Calculated properties

We ran HSE on GaAlAsSb (space group R3m) (-3% (0001) biaxial strain, out-of-plane dimension fixed) and found that its theoretical minimum direct band gap is 0.421 eV.
We ran r²SCAN on Sn2PbSi5 (space group P-42m) (-2.25% uniaxial strain along [001]) and found that its lowest zone-center optical phonon frequency (negative if imaginary) is 58.97 cm⁻¹.
When Rb2NbSeBr4Cl (space group I4mm) is calculated with r2SCAN+D3(BJ)-ATM (remark: doubtful), the effective mass of electrons is 1.39 m_e.
We ran GGA-PBEsol on CsNa2As (space group Fm-3m) and found that its enthalpy of formation is -0.29 eV atom⁻¹.
We ran PBEsol+SOC on InFeNAs (space group R3m) and found that its magnetic moment per atom is 0.25 μB/atom.
When 9R-zinc sulfide (space group R3m) is calculated with GGA-PBEsol, the volume is 19.2 Å³ per atom. When ZnS (P63mc) is measured, the volume is 19.81 Å³/atom (diffraction).
When VMoCu2Al2 (space group P4mm) is calculated with vdW-DF-cx (remark: doubtful: it includes the strain energy of another functional's geometry), the VCuAl–MoCuAl mixing energy (P4/nmm endmembers as reference) is -6.657 meV per atom.
When LaMn2Si2 (space group I4/mmm) is calculated with HSE (remark: doubtful; without LO-TO splitting), the top zone-centre optical mode is 355 cm⁻¹.
We ran HSE06+D3 on ordered BeBr1.5I0.5 (space group Cm) and found that its average distance from the Br site to its 2 nearest neighbors is 2.183 Å.
When Sc2Ru3Ni (space group R-3m) is calculated with LAK (remark: doubtful: it includes the strain energy of another functional's geometry), the enthalpy of formation is -0.41 eV atom⁻¹.
When LiAlS2 (space group P3m1) is calculated with PET-OMat-S+D3(BJ) (machine-learned potential), the volume is 16.7 Å³ per atom.
When Ag2HgGeSe4 (space group I-4) is calculated with r²SCAN (remark: without LO-TO splitting), the top zone-centre optical mode is 253 cm⁻¹.
When Mg2Zn3STe4 (space group R3m) (ε_biax = +0.5% in the (11-20) plane) is calculated with r²SCAN, the lattice parameter a is 4.322 Å, the c is 53.09 Å, the D_calc is 4.586 g/cm3, the mean nearest-neighbour distance is 2.601 Å, the shortest S nearest-neighbour distance is 2.457 Å and the maximum first-shell S–neighbour separation r_max is 2.580 Å.
When Ba3Sb2O8 (space group R-3m) is calculated with r2SCAN+D3(BJ) (remark: without LO-TO splitting), the top zone-centre optical mode is 778 cm⁻¹.
When Co2AlSi2 (space group P-3m1) (+3% biaxial strain in the (0001) plane, other dimensions held) is calculated with HSE (remark: without LO-TO splitting), the top zone-centre optical mode is 423 cm⁻¹.
When TiSnS4 (space group I-4) is calculated with LDA, the hole effective mass mh* harmonically averaged over directions is 0.710 m_e.